* Ge2SiAs in R-3m: r2SCAN+D4 lattice thermal conductivity along a at 300 K by the Boltzmann equation in r2SCAN 46.29 W/(m K), lattice thermal conductivity along b at 300 K by the Boltzmann equation in r2SCAN 46.29 W/(m K), lattice thermal conductivity along c at 300 K by the Boltzmann equation in r2SCAN 3.64 W/(m K), share of the heat-carrying phonons' scattering that is by four-phonon collisions at 300 K by the Boltzmann equation in r2SCAN 8.0 %, free path beyond which half of the heat is carried at 300 K by the Boltzmann equation in r2SCAN 131.8 nm, mean lattice thermal conductivity with one isotope of each element at 300 K by the Boltzmann equation in r2SCAN 34.77 W/(m K)
* BaAg2GeTe4(301) surface in I222: r2SCAN+rVV10 surface energy 0.46 J/m²
* Ca5Sm2Rh in Cmcm: GGA-PBEsol (remark: 4f levels left out) calculated band gap 0.00 eV
* indium(II) sulfide in R-3m: r2SCAN+rVV10 volume 26.4 Å³ per atom [expt.: InS (Pnnm): volume = 23.29 Å³/atom (diffraction)]
* Ti8C2N in C2/m: r2SCAN with the coupling to phonons Sommerfeld coefficient γ in r2SCAN 22.99 mJ/(mol K²)
* Ba3CaCe3ThAs8 in R-3m, temperature: 600, bands: hse06, carriers: holes, doping: 19: strained cells' stresses (r2SCAN+rVV10) longitudinal modulus, as AMSET was given it 106 GPa
* Ca2(O2)F2 in P-3m1: the Bethe-Salpeter equation for an X-ray absorption spectrum (on r2SCAN's bands) cross-section at the first peak of the O K edge by the Bethe-Salpeter equation 5.15 Mb
* RuAs4 in C2/c: r2SCAN+rVV10 calculated least direct gap 0.72 eV
* MnGa2GeN4 in I-42m: r2SCAN+rVV10 bulk modulus 187 GPa
* Tl2LaAgTe3 in Cmcm: HSE calculated least direct gap 1.36 eV
* Sr3BiF4(100) surface in P4/mmm: r²SCAN surface energy 0.68 J/m²
* TaNbO4 in Cmmm: r²SCAN net moment 0.00 μB per atom
* MgAl2Se4 in R-3m: MPB, on r2SCAN with the gap of HSE06 shortest wavelength at which a waveguide's dispersion is anomalous 690 nm
* LiPd2Al4 in R-3m: r²SCAN net moment 0.00 μB per atom
* DyS2 in P21/c: r2SCAN+rVV10 with independent particles and HSE06's gap, where absorption reaches 1 per μm (remark: by direct transitions alone, 1.69 eV above the indirect gap) photon energy at which absorption reaches 1 per μm 2.69 eV
* Sn4Bi3 in I-43d, (611) surface: r2SCAN+rVV10 surface energy 0.46 J/m²
* AgHg2GaTe4 in Pmn21: r2SCAN+rVV10 shear modulus 15 GPa, Young's modulus 40 GPa
* CaYSbTe in P4/mmm, temperature: 300: Boltzmann equation in PET-MAD, on a structure that the potential relaxed and DFT didn't mean lattice thermal conductivity at 300 K by the Boltzmann equation in a learned potential 8.11 W/(m K), lattice thermal conductivity in its best direction at 300 K by the Boltzmann equation in a learned potential 8.36 W/(m K), lattice thermal conductivity in its worst direction at 300 K by the Boltzmann equation in a learned potential 7.62 W/(m K), ratio of the best direction's lattice thermal conductivity to the worst's at 300 K by the Boltzmann equation in a learned potential 1.10, mean lattice thermal conductivity with one isotope of each element at 300 K by the Boltzmann equation in a learned potential 8.25 W/(m K), mean width of the phonons, as a share of their frequency, at 300 K by the Boltzmann equation in a learned potential 1.48 %
* gallium monosulfide in P2/m: r²SCAN density 3.64 g/cm³, energy above competing phases 35 meV/atom, cohesive energy 3.64 eV/atom [expt.: GaS (hexagonal, P63/mmc): density = 3.75 g/cm³]
* HfZrAl6 in I4mm: GGA-PBEsol density 5.30 g/cm³, energy above competing phases 0 meV/atom, states at Fermi level 0.28 per eV per atom
* C40 moly disilicide: r²SCAN density 6.33 g/cm³, energy above competing phases 30 meV/atom, cohesive energy 5.43 eV/atom [expt.: density = 6.29 g/cm³ (C40, hexagonal, X-ray)]
* Sr3In4Ga2As6 in P2/m, (010) surface: r²SCAN surface energy 0.69 J/m²
* lutetium digermanate in C2/m: r2SCANh, of the electrons alone, at long wavelengths birefringence 0.038, refractive index 1.791
* Co4Rh2O9 in P-3c1: HSE calculated band gap 2.70 eV